DFT results

HSE06 gives cubic Li1 Mg1 Pd1 Sb1 [#216] a formation energy of -0.70 eV per atom.
r2SCAN predicts that triclinic Li1 Na5 O7 Si2 [#1] has a formation energy of -2.40 eV per atom.
r2SCAN gives cubic Pt2 Sc1 Zr1 [#225] a formation energy of -1.14 eV per atom.
r2SCAN gives orthorhombic Li1 O4 Rb2 V1 [#70] a formation energy of -2.36 eV per atom.
r2SCAN predicts that CaSi2CN2 [P21] has a formation energy of -1.02 eV per atom.
PBE gives tetragonal H6 Mn1 Sr1 Y1 [#129] a formation energy of -0.52 eV per atom.
PBE predicts that triclinic K1 Se4 V2 [#2] has a formation energy of -0.89 eV per atom.
r²SCAN+U predicts that monoclinic Fe1 O8 S2 Sr1 [#12] has a formation energy of -2.06 eV per atom.
r2SCAN gives Li4Ta2O7 [I4/mmm] a formation energy of -2.73 eV per atom.
PBE predicts that Rh2Pt7B [R3m] has a formation energy of -0.09 eV per atom.
r2SCAN predicts that K2Mn7S8 [C2] has a formation energy of -1.17 eV per atom.
r²SCAN+rVV10 gives trigonal Rb1 Se1 Tl1 [#156] a formation energy of -0.84 eV per atom.
r²SCAN+rVV10 predicts that trigonal Al2 B2 Na2 O7 [#147] has a formation energy of -2.73 eV per atom.
r2SCAN predicts that rhombohedral Ag1 O3 Ta1 [#167] has a formation energy of -2.23 eV per atom.
r²SCAN+rVV10 predicts that Cs3As2Cl9 [P-3m1] has a formation energy of -1.61 eV per atom.
r²SCAN+U gives tetragonal Cr1 Cs1 F3 [#123] a formation energy of -2.81 eV per atom.
r2SCAN gives Co3Ni2Be4B [P4/mmm] a formation energy of -0.32 eV per atom.
r²SCAN+rVV10 predicts that Fe3UO6 [R-3] has a formation energy of -2.17 eV per atom.
r2SCAN gives tetragonal As1 Mn1 Rh1 Ru1 [#129] a formation energy of -0.31 eV per atom.
r2SCAN predicts that tetragonal Sr2NiMoO6 has a formation energy of -2.53 eV per atom. Experiment gives it a formation enthalpy of -2418 kJ/mol (powder, 298.15 K, drop solution calorimetry).
r2SCAN predicts that orthorhombic perovskite SrHfO3 [#62] has a formation energy of -3.65 eV per atom. As measured, it has a formation enthalpy of -426.26 kcal/mol (298 K).
r²SCAN+rVV10 gives tetragonal Al1 Cu1 Na2 P2 [#115] a formation energy of -0.56 eV per atom.
r2SCAN predicts that YFe3Co2 [P6/mmm] has a formation energy of -0.09 eV per atom.
r2SCAN gives tetragonal Cl2 Cs5 P2 V1 [#84] a formation energy of -1.17 eV per atom.
r2SCAN predicts that tetragonal Hg2 Pb2 Pd1 [#128] (without spin polarization) has a formation energy of -0.10 eV per atom.
PBE gives Cs5MnS4 [I-4] a formation energy of -0.97 eV per atom.
r²SCAN+U predicts that NaVMoO6 [Cm] has a formation energy of -2.17 eV per atom.
r²SCAN+D4 predicts that C2HPN2 [Cm] has a formation energy of 0.45 eV per atom.
r2SCAN predicts that triclinic Be1 Ga2 Mg1 Te5 [#1] has a formation energy of -0.54 eV per atom.
r2SCAN predicts that hexagonal B2 Co3 Sc1 [#191] has a formation energy of -0.46 eV per atom.
LAK gives LiCaP [F-43m] a formation energy of -0.91 eV per atom.
r2SCAN predicts that orthorhombic Hf2 Mo1 Re3 [#40] has a formation energy of -0.38 eV per atom.